Experiment gives ZrO2 (P21/c) a volume of 11.73 Å³/atom (298 K, diffraction).
Q: What does MACE-MPA-0 (machine-learned potential) give for cotunnite-type ZrO<sub>2</sub>?
A: The V/N is 10.6 Å³ per atom.

Q: What does vdW-DF3-opt1 give for Si<sub>Ga</sub> in hexagonal Al<sub>2</sub>GaC (space group P6<sub>3</sub>/mmc) (x_Si = 25%)?
A: The electronic DOS in a window of about ±0.4 eV centered on the Fermi energy is 0.216 states/eV per atom.

Q: What does r2SCAN give for orthorhombic ordered Ta<sub>0.5</sub>Nb<sub>1.5</sub>C (space group Pmn2<sub>1</sub>)?
A: The a is 3.086 Å, the b is 10.96 Å, the unit-cell parameter c is 4.966 Å, the density is 9.567 g/cm³, the average nearest-neighbour interatomic distance is 2.178 Å and the closest atom–atom distance is 2.168 Å.

Q: What does PBEsol give for neutral C<sub>i</sub> in tetragonal NiZr<sub>4</sub>Ge (space group I422) (24-atom supercell)?
A: The electronic DOS in a window of about ±0.4 eV centered on the Fermi energy is 0.991 states/eV per atom.